Calculated properties

## rhombohedral CdSnS$_{3}$ (R-3, rhombohedral), with the lattice vectors of ZnSnS$_{3}$
rVV10 results
remark: without LO-TO splitting
highest zone-center phonon: 340 cm-1

## monoclinic Ag$_{3}$AsS$_{2}$Te$_{2}$ (C2, monoclinic)
r²SCAN+SOC results
remark: doubtful: it includes the strain energy of another functional's geometry
formation energy: -0.1 eV/atom

## hexagonal BaPd$_{2}$Cu$_{3}$ (P6/mmm, hexagonal)
PET-OMat-S (machine-learned potential) results
formation energy: -0.2 eV/atom

## Sc3Pb (P63/mmc)
PET-OMat-S (machine-learned potential) results
formation energy: -0.3 eV/atom

## rhombohedral Y$_{5}$C (R-3m, rhombohedral)
r²SCAN+SOC results
density of states within about 0.2 eV of the Fermi level: 1.098 states/eV per atom

## monoclinic Lu$_{2}$S$_{2}$O$_{6}$ClF (Pm, monoclinic)
r2SCAN results
mean distance from Lu to its 6 nearest neighbours: 2.272 Å

## rhombohedral La$_{3}$Zn$_{3}$Si$_{2}$Ge (R32, rhombohedral)
HSEsol results
density of states within about 0.4 eV of the Fermi level: 0.515 states/eV per atom
highest zone-centre vibration of the computed cell: 336.7 cm⁻¹
energy of mixing from LaZnSi and LaZnGe in the P-6m2 structure: -0.499 meV/atom

## hexagonal LuAlCO (P6$_{3}$mc, hexagonal), with the lattice vectors of ScAlCO
HSE12s results
calculated band gap: 2.2 eV

## hexagonal WTaRh$_{6}$ (P-6m2, hexagonal)
PBEsol results
bulk modulus: 308 GPa

## Li3BiS4 (I-42m)
HSE06 results
elastic constant C13: 25.07 GPa
elastic constant C33: 41.06 GPa
elastic constant C44: 20.51 GPa
Poisson's ratio (Hill average): 0.300
longitudinal speed of sound in a polycrystal: 3.804 km/s
transverse speed of sound in a polycrystal: 2.034 km/s

## AgGaSe2O8 (C2/m)
TASK results
remark: doubtful
hole mass (harmonic mean over directions): 4.667 m_e

## Heusler MnCo$_{2}$Ge, [111] axis strained by +1.6%, remaining dimensions unchanged
PBEsol+DMFT results
calculated band gap: 0.0 eV
experimental value: unstrained MnCo2Ge (L21 Heusler, Fm-3m): band gap = 0 eV (metallic, no gap)

## tetragonal RhPdZnGa (P4mm, tetragonal)
r2SCAN results
formation energy: -0.6 eV/atom

## 15R-ZnS (R3m)
PBEsol results
remark: without LO-TO splitting
highest zone-center phonon: 338 cm-1
experimental value: ZnS (F-43m): highest zone-centre phonon = 277 cm⁻¹ (Raman scattering at room temperature)

## Mg2STe (R3m)
PBEsol results
volume: 28 Å³/atom

## Ni2SiO4 (Fd-3m), +0.8% biaxial strain in the (110) plane
HSE06 results
calculated band gap: 4.6 eV

## monoclinic ordered Zr$_{0.5}$Ti$_{0.5}$Se$_{3}$ (Pm, monoclinic)
r²SCAN+rVV10 results
calculated band gap: 0.4 eV

## rhombohedral graphite (carbon), at 3 GPa
LDA results
remark: doubtful: the k-mesh, or the interpolation on it, may be too coarse; without LO-TO splitting
highest zone-center phonon: 1639 cm-1
experimental value: C (diamond, Fd-3m) at ambient pressure: highest zone-centre phonon = 1332 cm⁻¹ (single crystal, Raman)

## rhombohedral K$_{2}$BeGeCl$_{6}$ (R3, rhombohedral)
HSE06 results
remark: without LO-TO splitting
highest zone-center phonon: 729 cm-1

## trigonal ZrSn$_{2}$S$_{2}$Se$_{4}$ (P3m1, trigonal)
rSCAN results
remark: doubtful: it includes the strain energy of another functional's geometry
formation energy: -0.8 eV/atom

## tetragonal IrPtSn$_{4}$ (P4/mmm, tetragonal), biaxial ε$_{∥}$ = -1.6%, (001) plane
PET-OMat-S (machine-learned potential) results
energy relative to the unstrained cell: 4.987 meV/atom
mean in-plane stress, positive in tension: -2.161 GPa

## tetragonal CdSiN$_{2}$ (I-42d, tetragonal), +2.4% equibiaxial strain in (001), other strain components zero
SOGGA results
energy relative to the unstrained cell: 16.67 meV/atom
mean in-plane stress, positive in tension: 9.189 GPa

## orthorhombic OsAs$_{4}$ (C222$_{1}$, orthorhombic)
PBEsol results
lowest optical phonon at the zone centre (negative if imaginary): 94.35 cm⁻¹

## Zn5Cu4 (I4/mmm)
HSE06 results
calculated band gap: 0.0 eV